First-principles data

According to r²SCAN, Fe2AsBr (P-6m2) (at 15 GPa) has an average DOS within approximately ±0.2 eV of the Fermi level of 0.881 states/eV per atom, a mean Fermi velocity ⟨v_F⟩ of 1.938 10⁵ m/s, a spin polarization around the Fermi energy of -48.42 % and a largest on-site spin moment of 1.704 Bohr magnetons.

According to PET-MAD-S 1.6+D3(BJ) (machine-learned potential), In2Ga3N5 (C2) has a Debye temperature Θ_D from the average sound velocity of 503.6 K.

According to HSE06@PBE, LuLaNa2S4 (C2/m) has a calculated direct band gap of 3.513 eV.

According to PW91, SnPbAu2O4 (P-3m1) (under 5 GPa pressure) has an average DOS within approximately ±0.2 eV of the Fermi level of 0.349 states/eV per atom.

At the GGA-PBEsol level, GeSi2N4 (Cc) (-0.75% (001) biaxial strain) shows an average electron effective mass of 0.58 m_0.

At the mBJ level, wurtzite InP (-2% (11-20) biaxial strain) shows a directionally averaged hole effective mass (harmonic mean) of 0.317 m_0. As measured, InP (P63mc) has a hole mass of 0.81 m_e (nanostructure, along c, magneto-photoluminescence up to 29 T).

According to PET-OMat-S (machine-learned potential), wurtzite HgS (P63mc) (started as wurtzite) has a VRH shear modulus G of 16.01 GPa, an E_VRH of 43.40 GPa, a C11 of 72.08 GPa, a C12 of 42.43 GPa, a C13 of 34.64 GPa and a C33 of 84.26 GPa.

According to LDA, Ge2SbGaTe5 (P3m1) has a ΔE_f of -0.14 eV atom⁻¹.

According to GGA-PBEsol, HfBaH6 (C2/m) has an atomic volume of 9.3 Å^3/atom.

At the rev-vdW-DF2 level, MoTaSe2Te2 (P3m1) (+1.2% (0001) biaxial strain) shows an average DOS within approximately ±0.2 eV of the Fermi level of 0.521 states/eV per atom, a strain energy E_s of 3.351 meV atom⁻¹ and an average of the two in-plane principal stresses (tension taken as positive) of 1.946 GPa.

According to SCAN, ZrAl2SrO6 (R32) has a calculated E_gap of 4.03 eV.

According to BLYP, an isolated sheet of Fe2STe (uniaxial strain ε_yy = +1.2%, y in-plane and ⊥ shortest lattice vector) (remark: doubtful) has a strain energy E_s of 11.58 meV atom⁻¹ and a uniaxial stress as force per unit width (positive for tension) of 2.004 N/m.

At the GGA-PBEsol level, Al7Cu (C2/m) (under 1.5 GPa pressure) shows an average DOS within approximately ±0.2 eV of the Fermi level of 0.371 states/eV per atom.

According to r²SCAN, V5B2Si (I4/mcm) (uniaxial strain ∥ [110]: +3%, transverse dimensions constant) (remark: doubtful) has a strain energy E_s of 13.96 meV atom⁻¹.

According to GGA-PBEsol, W2GeSiO8 (Imm2) has a calculated E_gap of 0.19 eV.

At the GGA-PBEsol level, InLuLi2O4 (I-4m2) (at the lattice parameters of Li2ScInO4) shows a lowest optical phonon frequency at Γ (imaginary shown as negative) of 83.57 1/cm.

At the GGA-PBE level, Ga (Cmce) (under 8 GPa pressure) shows an a of 4.373 Å, a unit-cell parameter b of 7.482 Å, a c of 4.402 Å, a mass density of 6.431 g/cm³, an average nearest-neighbor distance of 2.432 Å and a shortest center-to-vertex distance in the Ga coordination polyhedron of 2.432 Å. When Ga (Cmce) is measured, a = 4.523, b = 7.661, c = 4.524 Å (diffraction, on the paper's own axes). When Ga (complex, Cmce) at ambient pressure is measured, the density is 5.91 g/cm³ (298 K).

At the HSE06@PBE level, Sn2LaNaO6 (I-42m) shows a calculated E_gap of 3.68 eV.

According to GGA-PBE, cubic SrTiO3 (Pm-3m) has an a of 3.941 Å, a mass density of 4.977 g/cm³, an average nearest-neighbor distance of 2.134 Å, a shortest center-to-vertex distance in the O coordination polyhedron of 1.971 Å and a longest center-to-vertex distance in the O coordination polyhedron of 1.971 Å. As measured, it has a = 3.9 Å (cubic perovskite, ceramic, 298 K, powder XRD) and a density of 5.14 g/cm³ (cubic perovskite).

According to MACE-MPA-0 (machine-learned potential), Nb2O5 (I4/mmm) has a relative energy E_rel (reference: Pmm2 structure) of 75.94 meV atom⁻¹.

According to LDA, CaCsBr3 (P63/mmc) has an average electron effective mass of 0.64 m_0.

According to GGA-PBEsol, Pt3Cs2S2Se2 (Fmm2) (-1.5% strain applied along the [100] axis) (remark: doubtful) has an average electron effective mass of 0.99 m_0.

According to optB88-vdW, 1T-NbTe2 (P-3m1) (sheared by +2.25% between the [1-100] and [0001] axes) (remark: without LO-TO splitting) has an ω_max(Γ) of 245 1/cm. Measurements on unstrained NbTe2 (monoclinic distorted 1T, C2/m) find a highest zone-centre phonon of 254.1 cm⁻¹ (Raman spectroscopy).

According to r2SCAN+D3(BJ), InNaO (F-43m) (remark: doubtful) has an average DOS within approximately ±0.2 eV of the Fermi level of 0.078 states/eV per atom.

At the PET-OMat-S (machine-learned potential) level, TiO2 (Pa-3) (on the lattice of SnO2) (remark: without LO-TO splitting) shows an ω_max(Γ) of 511 1/cm. In the lab, unstrained TiO2 (rutile, P42/mnm) shows a highest zone-centre phonon of 826 cm⁻¹ (single crystal, B2g mode).

At the GGA-PBEsol level, ZnCd2SeTe2 (P3m1) (under biaxial strain of +1.5% in the (0001) plane, other dimensions fixed) shows an average electron effective mass of 0.05 m_0.

At the LDA level, LiCo2GaO4 (C2/m) (at 8 GPa) shows a calculated E_gap of 0.00 eV.

According to r²SCAN, CdSnO3 (R3m) has an atomic volume of 13.4 Å^3/atom.

At the HSE level, half-Heusler ScAuSn (F-43m) shows a calculated E_gap of 0.32 eV.

According to GLLB-SC, PbGeSSe (Pmn21) (sheared by +3% between the [001] and [100] axes) has a calculated E_gap of 0.86 eV.

According to PET-OMat-S (machine-learned potential), B2SbP (P-4m2) has a bulk modulus K of 119 GPa.

According to PBE+D3(BJ), ReMoS4 (Cm) (+1.2% strain applied along the [010] axis) has an atomic volume of 17.1 Å^3/atom.